Q: What does DFT (r2SCAN) give for In$_{3}$Al$_{5}$Sb$_{7}$As (#160)?
A: The average volume per atom is 31 Å³/atom.

Task: estimate the hybrid DFT (HSE06) result for Hf$_{5}$TaAg$_{2}$ (#115) (-1.2% uniaxial strain along [001]).
Answer: average volume per atom 20 Å³/atom

Q: What does PET-MAD-S 1.6 (machine-learned potential) give for AgCd$_{2}$GaSe$_{4}$ (#6)?
A: The average volume per atom is 27 Å³/atom.

Task: estimate the DFT (PBEsol) result for WGeO4 (P4/mmm) (at 6 GPa).
Answer: average volume per atom 9 Å³/atom

Q: What does DFT (r2SCAN) give for Ge$_{5}$Si$_{4}$C (#44)?
A: The average volume per atom is 19 Å³/atom.

Q: What does HISS+SOC give for TaPt$_{2}$Ni (#59)?
A: The average volume per atom is 14 Å³/atom.

Q: What does DFT (r2SCAN) give for CuGa$_{3}$As$_{2}$Se$_{2}$ (#115)?
A: The average volume per atom is 22 Å³/atom.

Q: What does BLYP give for cubic tantalum monocarbide (+1.6% uniaxial strain along [110])?
A: The average volume per atom is 12 Å³/atom.
As measured, unstrained TaC (Fm-3m) has a volume of 11.04 Å³/atom (diffraction).

Q: What does r2SCAN+D3(BJ) give for TaNbSe (P4mm)?
A: The average volume per atom is 19 Å³/atom.

Task: estimate the SevenNet-0 (machine-learned potential) result for CuGeF$_{6}$ (#147).
Answer: average volume per atom 13 Å³/atom

Task: estimate the DFT (PBEsol) result for VCo$_{6}$Ge (#123) (-1.5% biaxial strain in the (001) plane).
Answer: average volume per atom 11 Å³/atom

Q: What does PET-OMat-S (machine-learned potential) give for FePt$_{2}$Pd$_{6}$ (#12)?
A: The average volume per atom is 15 Å³/atom.

Task: estimate the EAM (force field) result for Au$_{3}$Cu$_{7}$ (#12).
Answer: average volume per atom 13 Å³/atom

Task: estimate the rev-vdW-DF2 result for TiHf$_{2}$S$_{3}$Se$_{3}$ (#146).
Answer: average volume per atom 22 Å³/atom

Task: estimate the DFT (PBEsol) result for rutile vanadium(IV) oxide.
Answer: average volume per atom 10 Å³/atom
In experiments on it, the volume is 9.77 Å³/atom (diffraction).

Q: What does MACE-MPA-0 (machine-learned potential) give for VW$_{3}$N$_{5}$ (#8) (remark: doubtful: it relaxed to a cell whose proportions differ from the given one's by over 8%)?
A: The average volume per atom is 11 Å³/atom.

Task: estimate the DFT (PBEsol) result for Ti$_{2}$Mo$_{5}$Co (#47) (+2% uniaxial strain along [100]).
Answer: average volume per atom 15 Å³/atom

Task: estimate the PET-OMAD-S (machine-learned potential) result for ordered BeS$_{0.5}$Se$_{0.5}$ (#122) (-1% biaxial strain in the (100) plane).
Answer: average volume per atom 15 Å³/atom

Task: estimate the LAK result for Li2AgF3 (P-3m1) (remark: doubtful: the cell isn't fully relaxed).
Answer: average volume per atom 10 Å³/atom

Q: What does rVV10 give for Nb$_{5}$Se$_{2}$ (#139)?
A: The average volume per atom is 20 Å³/atom.

Task: estimate the DFT (r2SCAN) result for Ni$_{3}$GeSe$_{4}$ (#7).
Answer: average volume per atom 20 Å³/atom

Task: estimate the DFT (r2SCAN) result for VNi$_{2}$ (#139).
Answer: average volume per atom 11 Å³/atom
When VNi2 (Immm) is measured, the volume is 11.57 Å³/atom (diffraction).

Q: What does DFT (PBEsol) give for Cr$_{2}$TiTa$_{2}$C$_{5}$ (#160)?
A: The average volume per atom is 10 Å³/atom.

Q: What does PET-OMat-S (machine-learned potential) give for ZrW$_{2}$TaSi$_{4}$ (#12)?
A: The average volume per atom is 16 Å³/atom.